When rhombohedral Ba$_{2}$LuBiO$_{6}$ (space group R$\bar{3}$, #148) is calculated with DFT (r2SCAN), the lowest zone-centre optic mode frequency (negative when imaginary) is 19.16 1/cm, the mean clamped-ion dielectric constant is 4.599, the directionally averaged long-wavelength refractive index is 2.144 and the birefringence (n$_{e}$ − n$_{o}$) is -0.011.

We ran mBEEF on monoclinic CrBiO$_{4}$ (space group C2/c, #15) (remark: doubtful: it includes the strain energy of another functional's geometry) and found that its formation enthalpy is -1.63 eV per atom.

When cubic MnIrCo$_{4}$ (space group F$\bar{4}$3m, #216) is calculated with TM, the D(E) averaged from about 0.2 eV below to about 0.2 eV above E$_{F}$ is 0.809 states/eV per atom, the spin polarisation in the vicinity of the Fermi level is -65.61 % and the maximum site-projected spin moment is 3.490 μB.

We ran optB86b-vdW on monoclinic Fr$_{2}$Ag$_{3}$I$_{2}$Br$_{3}$ (space group C2/m, #12) (remark: doubtful: it includes the strain energy of another functional's geometry) and found that its formation enthalpy is -1.05 eV per atom.

We ran MACE-MPA-0 (machine-learned potential) on hexagonal Mg$_{6}$RuIn$_{2}$ (space group P$\bar{6}$2m, #189) and found that its elastic stiffness c44 is 14.37 GPa, its ν (Hill average) is 0.302, its longitudinal wave velocity of the polycrystalline aggregate is 4.171 km/s, its isotropic aggregate V$_{S}$ is 2.219 km/s and its θ$_{D}$ from the mean sound velocity is 266.9 K.

We ran DFT-PBEsol on cubic MgLu$_{2}$Ag (space group Fm$\bar{3}$m, #225) (remark: doubtful: two programs disagree under PBEsol) and found that its λ is 0.514.

When orthorhombic Sr$_{2}$AgAuNi$_{2}$Si$_{4}$ (space group C222, #21) is calculated with DFT (LDA), the calculated E$_{gap}$ is 0.00 eV.

We ran DFT-PBEsol on monoclinic CdZn$_{3}$Se$_{3}$Te (space group Cm, #8) (+1.5% uniaxial strain along [001]) and found that its energy difference ΔE with respect to the unstrained lattice is 1.014 meV/atom and its longitudinal stress in uniaxial tension (+) or compression (−) is 0.870 GPa.

When rhombohedral Cs$_{3}$Au$_{3}$P$_{2}$ (space group R$\bar{3}$m, #166) is calculated with SCAN0, the calculated E$_{g}$ (direct) is 2.710 eV.

We ran HSE12 on kotulskite (palladium monotelluride) and found that its cell volume per atom is 21.2 Å3/atom. Experimentally, it has a volume of 21.17 Å³/atom (diffraction).

We ran DFT (r2SCAN) on tetragonal ScZrN$_{2}$ (space group P4/mmm, #123) (-1% uniaxial strain along [110]) (remark: without LO-TO splitting) and found that its top zone-centre optical mode is 527 1/cm.

When CuAu-ordered copper thiogallate is calculated with rVV10 (remark: doubtful: the gap is so narrow that the bands may be inverted), the hole conductivity effective mass (directional harmonic mean) is 0.175 m₀. As measured, CuGaS2 (phase not stated) has a hole mass of 0.69 m_e (average).